DFT results

Formula & Space group & Case & Functional & Remark & Result & observed \\
\hline
Sc$_3$TiNi$_3$Pd & #15 & - & PBEsol & - & crystal density 6.307 g cm⁻³; avg. NN distance r$_{NN}$ 2.646 Å; lattice parameter a 6.325 Å; lattice parameter b 12.44 Å; unit-cell parameter c 6.226 Å; β (conventional cell) 90.50 degrees & - \\
NiB$_2$O$_4$ (nickel metaborate) & #15 & Br$_\text{O}$ center (site 1 of 2), 3.12% Br substitution & optB88-vdW & not the ground state & total magnetization of the cell 15 μB; highest spin magnetic moment among all atomic sites 1.606 μB & - \\
Ti$_2$Pd$_3$ & #63 & - & PET-OMat-S (machine-learned potential) & - & atomic volume 15.7 Å^3/atom & volume 15.33 Å³/atom (diffraction) \\
YMoN$_3$ (110) & #11 & 8.9 Å thick film & HSE06 & - & E$_{vac}$ − E$_{CBM}$ 3.58 eV & - \\
Sc$_2$BiSe (10$\bar{1}$0) & #166 & 5.7 Å thick film & HSE06 & - & theoretical energy band gap 0.00 eV & - \\
La$_7$Bi$_3$N$_2$ & #139 & Bi$_\text{La}^{0}$ center (site 1 of 3), supercell size: 24 atoms & HSE06 & - & density of states N(E) averaged over approximately E$_F$ ± 0.4 eV 0.560 states/eV per atom & - \\
Pd$_4$Cu$_3$Sn$_2$ (001) & #12 & 15.9 Å thick film & PBEsol & - & E$_{vac}$ − E$_F$ 4.52 eV & - \\
Ru$_5$Pt (11$\bar{2}$0) & #187 & 8.1 Å thick film & r2SCAN+SOC & - & theoretical energy band gap 0.00 eV & - \\